Simulation summary

When HfO4Sn (Pmma) (-4.5% equibiaxial strain in (100), other strain components zero) is calculated with r2SCAN, the electron effective mass m* is 0.69 mₑ. We ran revPBE on MgPbSSe (R3m) and found that its hole eff. mass (directional harmonic avg.) is 0.316 mₑ. Measurements on unstrained LiC (Immm) find a volume of 11.99 Å³/atom (diffraction). We ran MACE-MPA-0 (machine-learned potential) on LiC (Immm) (+4.5% biaxial strain in the (001) plane) and found that its average volume per atom is 12 Å^3/atom. We ran MACE-MPA-0 (machine-learned potential) on Cr2Hf2N5Zr (R3m) ((0001) biaxial strain, ε = +1.5%) and found that its average volume per atom is 11 Å^3/atom. When Hf2O8TiZr (P2) is calculated with PBEsol, the average volume per atom is 13 Å^3/atom. We ran PET-OMat-S (machine-learned potential) on Ca3SiTe (P-6m2) and found that its heat of formation is -0.8 eV per atom. When Hf2VCN2 (Imm2) (-4.5% biaxial strain in the (010) plane, other dimensions held) is calculated with WC (remark: not the ground state; doubtful), the density of states N(E) averaged over approximately E_F ± 0.2 eV is 0.454 states/eV per atom. Measurements on unstrained Zn2NCl (Pna21) find a band gap of 3.21 eV. We ran PBEsol0 on Zn2NCl (P3m1) (-1% biaxial strain in the (0001) plane) and found that its calculated energy gap is 1.6 eV. We ran PBE on FePd2Pt (Fm-3m) (8 GPa) and found that its density of states N(E) averaged over approximately E_F ± 0.2 eV is 0.753 states/eV per atom, its mean magnitude of the group velocity on the Fermi surface is 3.130 10⁵ m/s, its spin polarization near the Fermi level is -22.59 % and its max. atomic spin moment m_s is 3.308 μ_B. Experiment gives unstrained GaP (F-43m) a volume of 20.24 Å³/atom (diffraction). We ran GFN1-xTB (tight binding) on 2H-GaP ((10-10) biaxial strain, ε = +1%) and found that its average volume per atom is 23 Å^3/atom. We ran PBE0 on F7K2Mn2Rb (I4/mmm) (remark: not the ground state) and found that its max. atomic spin moment m_s is 4.255 μ_B. We ran PBEsol on Mn2SeTe (C222) and found that its longest Te bond length in the first coordination shell is 2.648 angstrom. When BaB2S4 (Cc) (+2.4% biaxial strain in the (100) plane, other dimensions held) is calculated with PBEsol+D3 (remark: doubtful), the hole eff. mass (directional harmonic avg.) is 1.452 mₑ. We ran r2SCAN on O3S3W2 (Cmm2) (4 GPa) and found that its lattice constant a is 7.252 angstrom, its b is 9.131 angstrom, its lattice parameter c is 4.798 angstrom, its crystal density is 5.351 g/cc and its average nearest-neighbor distance is 1.976 angstrom. When yavapaiite-type BaGeO8P2 is calculated with PBEsol, the electron effective mass m* is 0.64 mₑ. We ran LDA on MoSeTe (P-6m2) and found that its average volume per atom is 21 Å^3/atom.